First-principles data

CsVBr3 in P63/mmc was studied in DFT (PBEsol) (remark: not the ground state), where its mean atomic volume equals 30.7 Å3/atom. As measured, CsVBr3 (P63/mmc) has a volume of 31.36 Å³/atom (diffraction).

SnSi5 in P3m1 was studied in HSE06@PBE, where its theoretical bandgap equals 0.57 eV.